wurtzite LiF by PBEsol (remark: without LO-TO splitting) → top optical phonon 531 cm-1; vs measured: LiF (Fm-3m): highest zone-centre phonon 305.2 cm⁻¹
WSi (P6̄m2, No. 187) by PBE (remark: without LO-TO splitting) → top optical phonon 394 cm-1
rock-salt LaTe (Fm3̄m, No. 225) by PBEsol → density of states within about 0.2 eV of the Fermi level 0.679 states/eV per atom, mean Fermi velocity 6.541 10⁵ m/s, shear modulus (Hill average) 23.13 GPa, Young's modulus (Hill average) 61.74 GPa, elastic constant C11 160.9 GPa, elastic constant C12 12.93 GPa
AlCuIr (Fmmm, No. 69) by r²SCAN → density of states within about 0.2 eV of the Fermi level 0.397 states/eV per atom
Mo₃WHf₂N₆ (P3m1, No. 156), at p = 6 GPa by rev-vdW-DF2 → density of states within about 0.4 eV of the Fermi level 0.353 states/eV per atom
ScGaAl2N4 (P-42m) by PBEsol → calculated band gap 2.96 eV
ordered TiSe₀.₂₅S₁.₇₅, two-dimensional crystal, +1.5% uniaxial strain along the shortest lattice vector by GFN1-xTB (tight binding) (remark: doubtful: the cells may differ in a second way, such as a distortion that only some of them made, so their differences needn't come from the stated change) → energy relative to the unstrained cell 0.871 meV/atom, uniaxial stress, positive in tension 0.650 N/m
ordered WS₁.₂₅Se₀.₇₅ (P3m1, No. 156), -3% biaxial (0001) strain at constant perpendicular cell length by PBE+D3(BJ) → mean distance to the nearest neighbour 2.423 Å, shortest distance from W to its first shell of neighbours 2.390 Å, longest distance from W to its first shell of neighbours 2.514 Å
SnSi₅C₆ (P3m1, No. 156) by GFN1-xTB (tight binding) → mean electron mass 0.74 m_e
Co₂Ru₄WMo (P6̄m2, No. 187), (0001) biaxial strain, ε = -2% by revPBE → density of states within about 0.2 eV of the Fermi level 1.090 states/eV per atom, spin polarisation near the Fermi level 1.02 %, largest spin moment on one atom 1.332 μB
TaNb₂TiC₄ (P2/m, No. 10), (010) biaxial strain, ε = +0.8% by PET-MAD-S 1.6 (machine-learned potential) → volume 11.1 Å³/atom
Ti2Sn (P63/mmc), at 7.5 GPa by PBEsol → lattice constant a 4.610 Å, lattice constant c 5.459 Å, density 7.090 g/cm³, mean distance to the nearest neighbour 2.684 Å, shortest distance from Ti to its first shell of neighbours 2.661 Å, longest distance from Ti to its first shell of neighbours 2.991 Å; vs measured: Ti2Sn (Ni2In type, P63/mmc) at ambient pressure: a = 4.653, c = 5.7 Å
ZnN₂H₄Se (P2₁, No. 4) by LDA → calculated smallest direct gap 2.323 eV
Pd₈CoFe₃ (P2/m, No. 10) by EAM (force field) (remark: without LO-TO splitting) → top optical phonon 237 cm-1
MnAgLiF₆ (P3̄, No. 147) by r²SCAN → largest spin moment on one atom 2.850 μB
2H-CuGaO2 (P63/mmc), -1.5% biaxial strain in the (0001) plane by HSEsol → calculated band gap 2.24 eV; vs measured: unstrained CuGaO2 (phase not stated): optical gap 3.6 eV (direct absorption edge, at F and L points)
Cr₂CaSrO₅ (Pmmm, No. 47) by HSEsol (remark: not the ground state) → net moment 0.66 μB/atom
CoFe₂ (Fmmm, No. 69) by r²SCAN (remark: doubtful: it includes the strain energy of another functional's geometry) → energy of formation -0.10 eV/atom
Ti₂SrBaO₆ (Pmm2, No. 25) by PBE → density 5.402 g/cm³, mean distance to the nearest neighbour 2.079 Å, lattice constant a 3.962 Å, lattice constant b 7.922 Å, lattice constant c 4.080 Å, mean distance from the Sr site to its 4 nearest neighbours 2.700 Å
CuAl (P4/mmm, No. 123), (001) biaxial strain, ε = +2.25% by vdW-DF-cx → density of states within about 0.2 eV of the Fermi level 0.314 states/eV per atom, mean Fermi velocity 9.448 10⁵ m/s, mean in-plane stress, positive in tension 3.143 GPa
GaAgPtMg (F4̄3m, No. 216) by r²SCAN (remark: doubtful: it includes the strain energy of another functional's geometry) → energy of formation -0.35 eV/atom
Nb₃Zr₂C₂N₃ (I4mm, No. 107) by PBE → density of states within about 0.2 eV of the Fermi level 0.375 states/eV per atom
ordered Sc₀.₇₅In₀.₂₅N (Cmmm, No. 65), +2.4% biaxial (001) strain at constant perpendicular cell length by HSE06 → calculated smallest direct gap 1.807 eV
ordered Cd₀.₅Zn₀.₅S (P3m1, No. 156), (112̄0) biaxial strain, ε = +3% by LDA → volume 22.2 Å³/atom